With r2SCAN+rVV10, we obtain for Rb2MnNp2S6 (rubidium manganese neptunium sulfide) (C2/m) a mean atomic volume of 28 Å³/atom. With r2SCAN+rVV10, we obtain for Cs2FeTe3 (Cmcm) a mean atomic volume of 40 Å³/atom. Calculations on CaYB12 (calcium yttrium boride) (Fm-3m) with r2SCAN yield a mean atomic volume of 10 Å³/atom. With r2SCAN+U, we obtain for ZnNiF5 (zinc nickel fluoride) (C2/c) a mean atomic volume of 12 Å³/atom. With r2SCAN, we obtain for AuCu3-type UGe3 (Pm-3m) a mean atomic volume of 19 Å³/atom. Experimentally, it has a volume of 18.60 Å³/atom (diffraction). With r2SCAN, we obtain for Sc2Fe6Ge3 (scandium iron germanide) (P-62m) a mean atomic volume of 15 Å³/atom. With r2SCAN+U+rVV10, we obtain for MnIn2SnBr6 (manganese indium tin bromide) (P2_1/c) a mean atomic volume of 31 Å³/atom. Calculations on K2NpF6 (potassium neptunium fluoride) (Immm) with r2SCAN+U yield a mean atomic volume of 17 Å³/atom. Calculations on LiRa2AmO6 (lithium radium americium oxide) (Fm-3m) with r2SCAN yield a mean atomic volume of 15 Å³/atom. With r2SCAN, we obtain for Na2Mg2WO6 (sodium magnesium tungsten oxide) (C2/m) a mean atomic volume of 12 Å³/atom. Calculations on CsIrS2 (R-3m) with r2SCAN yield a mean atomic volume of 22 Å³/atom. With r2SCAN, we obtain for Nd12Re5C15 (P-62m) a mean atomic volume of 18 Å³/atom. With r2SCAN+U, we obtain for Co1 Ge2 Mg1 O6 (P2_1/c) a mean atomic volume of 11 Å³/atom. Calculations on YOsB4 (yttrium osmium boride) (Pbam) with r2SCAN yield a mean atomic volume of 10 Å³/atom. With r2SCAN+rVV10, we obtain for Cs1 Ge1 K1 Se3 (C2/m) a mean atomic volume of 34 Å³/atom. With r2SCAN, we obtain for copper(I) phosphide (Cu3P) (P-3m1) a mean atomic volume of 12 Å³/atom. In experiments on it, the volume is 13.03 Å³/atom (diffraction). Calculations on I2 Se2 Sr3 (C2/m) with r2SCAN+rVV10 yield a mean atomic volume of 38 Å³/atom. With r2SCAN, we obtain for Ni5PdPt4 (P4/mmm) a mean atomic volume of 13 Å³/atom. With r2SCAN, we obtain for N1 P1 Sr2 Zn1 (P2_1/m) a mean atomic volume of 22 Å³/atom. Calculations on YZr5Ru6 intermetallic (Cmmm) with r2SCAN yield a mean atomic volume of 18 Å³/atom. With r2SCAN, we obtain for PtIn5 (P21/m) a mean atomic volume of 24 Å³/atom. With r2SCAN+rVV10, we obtain for Rb3Y3ZrTe8 (rubidium yttrium zirconium telluride) (R-3m) a mean atomic volume of 38 Å³/atom. Calculations on Sr4AgGa intermetallic (P4/mmm) with r2SCAN yield a mean atomic volume of 38 Å³/atom. With r2SCAN, we obtain for SrTiPd6 intermetallic (P4/mmm) a mean atomic volume of 17 Å³/atom. With r2SCAN, we obtain for Br1 Cl1 Eu2 H2 (P4mm) a mean atomic volume of 20 Å³/atom. With r2SCAN, we obtain for Ti3InO (Imma) a mean atomic volume of 15 Å³/atom. With r2SCAN, we obtain for spinel zirconium(IV) nitride a mean atomic volume of 14 Å³/atom. In experiments on Zr3N4 (I-43d), the volume is 10.94 Å³/atom (diffraction). With r2SCAN, we obtain for Ge1 Hg1 K2 O4 (I-4) a mean atomic volume of 17 Å³/atom. With r2SCAN, we obtain for MnPd6Ga2 intermetallic (C2/m) a mean atomic volume of 15 Å³/atom. Calculations on Li4 Mn3 O16 P4 V1 (Pm) with r2SCAN+U yield a mean atomic volume of 11 Å³/atom. Calculations on As1 La4 N2 Sb2 (C2/m) with r2SCAN+rVV10 yield a mean atomic volume of 30 Å³/atom. With r2SCAN, we obtain for Tb5O4(SeO3)2Cl3 (C2/m) a mean atomic volume of 16 Å³/atom.